First-principles data

[mBJ] monoclinic SnCdO3 [#8]: theoretical electronic band gap = 1.9 eV [experimental value: SnCdO3 (Pnma): band gap = 3.0 eV (powder)]
[PBE+U] hexagonal Ba3B2Mn3O12 [#189]: largest on-site spin moment = 3.240 μB
[DFT (PBE)] trigonal HgCd5Se2Te4 [#156]: compression modulus = 37 GPa
[PBE+D3(BJ)] trigonal ordered TiS0.5Se1.5 [#156], on the lattice of Mo2SSe3: average nearest-neighbor distance = 2.477 angstrom, average of the 6 shortest interatomic distances from the Ti site = 2.491 angstrom
[DFT (PBEsol)] orthorhombic ordered Ga0.75Al0.25P [#25], +1.12% shear strain between [100] and [010]: static relative permittivity = 12
[DFT (PBEsol)] tetragonal AlIn5P6 [#115]: formation energy = -0.3 eV atom⁻¹
[HSE06@PBE] monoclinic Al8GaInSb10 [#8]: theoretical Eg (direct) = 1.358 eV
[DFT (PBEsol)] rhombohedral ordered Sn0.2Si0.8C [#160], +1.5% uniaxial strain along [11-20]: harmonic average of the effective mass of holes over crystal directions = 0.597 mₑ, E_strain = 2.986 meV/atom, uniaxial stress (+ tensile, − compressive) = 5.608 GPa
[vdW-DF-C09] monoclinic BiLaBaCl8 [#5], +1% uniaxial strain along [010]: theoretical Eg (direct) = 2.970 eV
[DFT (PBE)] tetragonal Ti2LaKO6 [#121], -1% uniaxial strain along [001]: theoretical electronic band gap = 2.0 eV
[DFT (PBEsol)] rhombohedral Al2LuLaO6 [#155], +1.2% biaxial strain in the (0001) plane: mean biaxial stress (tension positive) = 5.551 GPa
[MACE-MPA-0 (machine-learned potential)] TaMo2 [I4/mmm]: formation energy = -0.2 eV atom⁻¹
[DFT (PBEsol)] Ni2Si [P63/mmc], on the lattice of Ni2Ge: magnetic moment per atom = 0.0 Bohr magnetons per atom
[DFT (PBEsol)] orthorhombic SnNiCu2 [#38]: lattice parameter a = 4.252 angstrom, lattice parameter b = 5.430 angstrom, unit-cell parameter c = 9.213 angstrom, ρ = 9.507 g/cc, average nearest-neighbor distance = 2.564 angstrom, shortest Cu–neighbor distance in the first coordination shell = 2.509 angstrom
[DFT (PBEsol)] orthorhombic ZrO2 [#61]: volume per atom = 13 Å³ per atom [experimental value: ZrO2 (P21/c): volume = 11.72 Å³/atom (diffraction)]
[DFT-LDA] Pb3TaPO8 [R3m]: conduction-band effective mass = 0.65 mₑ
[DFT (PBEsol)] rhombohedral V3Al3P8 [#146]: ρ = 2.711 g/cc, average nearest-neighbor distance = 2.274 angstrom, lattice parameter a = 11.48 angstrom, unit-cell parameter c = 7.756 angstrom, average of the 3 shortest interatomic distances from the P site = 2.317 angstrom
[DFT (PBEsol)] rhombohedral Sb: volume per atom = 30 Å³ per atom [experimental value: volume = 30.21 Å³/atom (299 K, diffraction)]
[GLLB-SC] tetragonal GaCuI4 [#82]: theoretical electronic band gap = 3.0 eV
[DFT (PBEsol)] KBaZrNbO6 [F-43m]: conduction-band effective mass = 0.48 mₑ
[MEAM (force field)] Fe2CoNi [P4/mmm]: C44 = 127.7 GPa
[r2SCAN meta-GGA] rhombohedral ordered Sn0.25Si0.25Ge0.5 [#160]: electronic density of states near the Fermi level (within about 0.2 eV) = 0.022 states/eV per atom
[GLLB-SC] pyrochlore AgTaO3 [Fd-3m], +1.2% biaxial strain in the (110) plane: theoretical Eg (direct) = 3.075 eV
[GFN1-xTB (tight binding)] monoclinic SnSi5C6 [#8], -1.2% biaxial strain in the (001) plane: volume per atom = 11 Å³ per atom